When SnSSe (space group P3̄m1) (under biaxial strain of -0.8% in the (0001) plane) is calculated with GW (G0W0@PBEsol), the theoretical smallest valence-to-conduction band gap at the same k-point is 1.681 eV.
When SrAl2TiO6 (space group P4/mmm) (on the lattice of SrAl2ZrO6) is calculated with GW (G0W0@PBE), the theoretical smallest valence-to-conduction band gap at the same k-point is 1.761 eV.
When GaAlPSb (space group I2₁2₁2₁) is calculated with PBE0@PBE, the theoretical smallest valence-to-conduction band gap at the same k-point is 1.646 eV.
We ran HSE06@PBE on Rb₃Cl₂Br (space group P6̄m2) (uniaxial strain ∥ [0001]: +2.4%) and found that its theoretical smallest valence-to-conduction band gap at the same k-point is 5.240 eV.
Measurements on MgGeN2 (Pna21) find a band gap of 4.28 eV (film, optical transmittance). When orthorhombic magnesium germanium nitride (space group Pna2₁) is calculated with BLYP+D3, the theoretical smallest valence-to-conduction band gap at the same k-point is 2.529 eV.
We ran PBE on Pb4SnS5 (space group I4/mmm) and found that its theoretical smallest valence-to-conduction band gap at the same k-point is 0.150 eV.
We ran PBE+D3(BJ) on In₄Ga₄P₅As₃ (space group Cm) (uniaxial strain ∥ [010]: +0.8%) and found that its theoretical smallest valence-to-conduction band gap at the same k-point is 0.486 eV.
We ran LAK on a sheet of Mo₂SSe₃ (uniaxially strained by +3% along a shortest lattice vector, transverse dimensions unchanged) and found that its theoretical smallest valence-to-conduction band gap at the same k-point is 1.613 eV.
When GaAl₂BN₄ (space group P3m1) is calculated with PBE0@PBE, the theoretical smallest valence-to-conduction band gap at the same k-point is 5.314 eV.
Experiment gives BaSrTi2O6 (alloy, Pm-3m) a smallest direct gap of 3.96 eV (film, optical transmittance). We ran r²SCAN on BaSrTi₂O₆ (BST 50/50) (space group P4mm) and found that its theoretical smallest valence-to-conduction band gap at the same k-point is 2.800 eV.
We ran LDA on MgSnSeTe (space group R3m) (remark: doubtful: the gap is so narrow that the bands may be crossed or inverted) and found that its theoretical smallest valence-to-conduction band gap at the same k-point is 0.500 eV.
Experiment gives unstrained Ga2Se3 (β, Cc) a band gap of 1.98 eV (300 K, electrical). When beta-gallium sesquiselenide (space group Cc) (under biaxial strain of -2.25% in the (001) plane) is calculated with HSE06@PBE, the theoretical smallest valence-to-conduction band gap at the same k-point is 2.022 eV.
When Ba₂PbSn₃O₉ (space group P4/mmm) (uniaxial strain ∥ [100]: +3%) is calculated with SCAN, the theoretical smallest valence-to-conduction band gap at the same k-point is 2.092 eV.
When wurtzite SiGe (space group P6₃mc) is calculated with LDA, the theoretical smallest valence-to-conduction band gap at the same k-point is 0.431 eV.
When In₄Se₃S (space group P3m1) is calculated with PBE0@PBE, the theoretical smallest valence-to-conduction band gap at the same k-point is 1.657 eV.
We ran SCAN on SnSi3 (space group P-4m2) (+1.2% shear strain between [001] and [100]) and found that its theoretical smallest valence-to-conduction band gap at the same k-point is 0.732 eV.
When a sheet of Pb₂SSe is calculated with HSE06, the theoretical smallest valence-to-conduction band gap at the same k-point is 1.977 eV.
When In2GaAlN4 (space group P3m1) is calculated with r²SCAN, the theoretical smallest valence-to-conduction band gap at the same k-point is 1.006 eV.
Experiment gives BN (hexagonal (layered), P63/mmc) a smallest direct gap of 6.42 eV (film, 300 K, photocurrent excitation spectroscopy). We ran GW (G0W0@PBEsol) on wurtzite boron nitride (under biaxial strain of -2.25% in the (0001) plane) and found that its theoretical smallest valence-to-conduction band gap at the same k-point is 10.04 eV.
When In₂B₃N₅ (space group C2) is calculated with PBE0, the theoretical smallest valence-to-conduction band gap at the same k-point is 4.462 eV.
We ran rev-vdW-DF2 on WMoO₆ (space group P2₁/m) (uniaxial strain ∥ [010]: -1.6%) and found that its theoretical smallest valence-to-conduction band gap at the same k-point is 2.191 eV.
When monoclinic BaBiO3 (space group C2/m) (+1.5% biaxial strain in the (001) plane, other dimensions held) is calculated with r²SCAN, the theoretical smallest valence-to-conduction band gap at the same k-point is 1.201 eV.
When HfMoN2O2 (space group C2/m) is calculated with HSE06, the theoretical smallest valence-to-conduction band gap at the same k-point is 2.033 eV.
We ran PBE on WTiO4 (space group C2/m) (-1.5% biaxial strain in the (001) plane, other dimensions held) (remark: doubtful: the gap is so narrow that the bands may be crossed or inverted) and found that its theoretical smallest valence-to-conduction band gap at the same k-point is 0.562 eV.
We ran PBE0@PBE on MgZn₅O₆ (space group P3m1) and found that its theoretical smallest valence-to-conduction band gap at the same k-point is 3.431 eV.
When InGaAlN₃ (space group Cm) (under biaxial strain of +1.5% in the (001) plane) is calculated with HSE06@PBE, the theoretical smallest valence-to-conduction band gap at the same k-point is 2.280 eV.
We ran HSE06@PBE on Cs₂SiP₂ (space group Ibam) (-1.5% [010] uniaxial strain, lateral dimensions fixed) and found that its theoretical smallest valence-to-conduction band gap at the same k-point is 2.316 eV.
We ran HSE06@PBE on SiSn (space group P6₃mc) (pressurized to 8 GPa) and found that its theoretical smallest valence-to-conduction band gap at the same k-point is 1.260 eV.
We ran PBE+D3(BJ) on Br₂Cl₃F₃ (space group Cm) and found that its theoretical smallest valence-to-conduction band gap at the same k-point is 1.730 eV.
When ZrCl₄ (zirconium chloride) (space group P2/c) (under biaxial strain of -2.4% in the (010) plane) is calculated with HSE06@PBE, the theoretical smallest valence-to-conduction band gap at the same k-point is 5.191 eV.
When ZrO2 (monoclinic, P21/c) is measured, the smallest direct gap is 5.3 eV (electron energy loss spectroscopy). We ran WC on rutile-type zirconium oxide and found that its theoretical smallest valence-to-conduction band gap at the same k-point is 3.630 eV.
When Zn₂SSe (space group Cm) is calculated with HSE06@PBE, the theoretical smallest valence-to-conduction band gap at the same k-point is 2.703 eV.